- sodium sulfide Na2S (space group P6_3/mmc, hexagonal): DFT-PBE volumetric mass density 2.078 g cm⁻³, mean NN distance 2.847 angstrom, unit cell dimension a 4.659 angstrom, unit-cell parameter c 6.634 angstrom, minimum distance from Na to any other atom 2.690 angstrom [experimental value: Na2S (Fm-3m): density = 1.86 g/cm³ (298 K)]
- Fe-Co-Pt-Mn compound Fe5CoPtMn (space group P4/mmm, tetragonal): DFT-PBEsol (remark: doubtful) volumetric mass density 10.68 g cm⁻³, mean NN distance 2.474 angstrom, unit cell dimension a 3.557 angstrom, unit-cell parameter c 7.232 angstrom, average nearest-neighbor distance at the 12-coordinate Mn site 2.479 angstrom
- As2 H2 O10 Pb1 Ru2 (space group C2/m, monoclinic): DFT-PBE (remark: not the ground state) volumetric mass density 5.722 g cm⁻³, mean NN distance 1.650 angstrom, unit cell dimension a 9.401 angstrom, lattice parameter b 6.492 angstrom, unit-cell parameter c 7.632 angstrom, β angle of the conventional unit cell 116.0 deg
- SnP2 (space group P21/m): PBE+D3(BJ) volumetric mass density 4.725 g cm⁻³, mean NN distance 2.325 angstrom, unit cell dimension a 4.581 angstrom, lattice parameter b 3.875 angstrom, unit-cell parameter c 7.412 angstrom, β angle of the conventional unit cell 105.1 deg
- iridium platinum palladium silicide IrPtPd2Si4 (space group Pm, monoclinic): DFT-PBE volumetric mass density 9.864 g cm⁻³, mean NN distance 2.434 angstrom, unit cell dimension a 5.583 angstrom, lattice parameter b 3.530 angstrom, unit-cell parameter c 6.087 angstrom, β angle of the conventional unit cell 90.50 deg
- lanthanum yttrium carbide La3YC (space group Pm-3m, cubic): DFT-PBEsol volumetric mass density 5.955 g cm⁻³, mean NN distance 2.840 angstrom, unit cell dimension a 5.246 angstrom, average nearest-neighbor distance at the 12-coordinate Y site 3.709 angstrom
- Zr3O (space group P6322): DFT-PBE volumetric mass density 6.667 g cm⁻³, mean NN distance 2.277 angstrom, unit cell dimension a 5.652 angstrom, unit-cell parameter c 5.216 angstrom, minimum distance from Zr to any other atom 2.277 angstrom [experimental value: Zr3O (P6322): a = 5.617, c = 5.185 Å (powder, doped, neutron diffraction)]
- thallium gallium fluoride TlGaF4 (space group I-4m2, tetragonal): DFT-PBE volumetric mass density 5.056 g cm⁻³, mean NN distance 1.998 angstrom, unit cell dimension a 7.684 angstrom
- potassium rubidium manganese fluoride KRbMn2F6 (space group Fm-3m, cubic), +2.25% biaxial strain in the (001) plane: DFT-PBE volumetric mass density 3.600 g cm⁻³, mean NN distance 2.322 angstrom, distance from fluorine to the closest atom in its first coordination shell 2.103 angstrom, longest F–X distance (X = first-shell neighbor) 2.186 angstrom, strain perpendicular to the (001) plane -1.627 %
- palladium platinum chloride PdPtCl4 (space group Pc, monoclinic): DFT-PBEsol volumetric mass density 5.080 g cm⁻³, mean NN distance 2.290 angstrom, unit cell dimension a 5.693 angstrom, lattice parameter b 8.314 angstrom, unit-cell parameter c 6.222 angstrom, β angle of the conventional unit cell 100.2 deg
- zinc-blende Si0.5Ge0.5: DFT-PBE volumetric mass density 3.785 g cm⁻³, mean NN distance 2.430 angstrom, unit cell dimension a 5.612 angstrom, average nearest-neighbor distance at the 4-coordinate Si site 2.430 angstrom
- tantalum vanadium carbide TaVC2 (space group P4/mmm, tetragonal): DFT-PBE volumetric mass density 10.30 g cm⁻³, mean NN distance 2.169 angstrom, unit cell dimension a 3.084 angstrom, unit-cell parameter c 4.338 angstrom, average nearest-neighbor distance at the 6-coordinate V site 2.177 angstrom
- Ge1 O8 Si1 Zr2 (space group Imm2, orthorhombic): DFT (r2SCAN) volumetric mass density 5.329 g cm⁻³, mean NN distance 1.869 angstrom, unit cell dimension a 6.476 angstrom, lattice parameter b 6.544 angstrom, unit-cell parameter c 12.09 angstrom
- Na2ZrMoO6 (space group R3): DFT-PBEsol volumetric mass density 4.512 g cm⁻³, mean NN distance 2.018 angstrom, unit cell dimension a 5.525 angstrom, unit-cell parameter c 13.74 angstrom, average nearest-neighbor distance at the 3-coordinate Zr site 2.007 angstrom
- Zn-Ti-Ir compound ZnTiIr2 (space group Fm-3m, cubic): DFT (r2SCAN) volumetric mass density 14.70 g cm⁻³, mean NN distance 2.633 angstrom, unit cell dimension a 6.081 angstrom, average nearest-neighbor distance at the 8-coordinate Ir site 2.633 angstrom
- YScIn2N4 (space group Pmmm), Pmm2 order with 62% unlike pairs: DFT-PBE volumetric mass density 6.616 g cm⁻³, mean NN distance 2.325 angstrom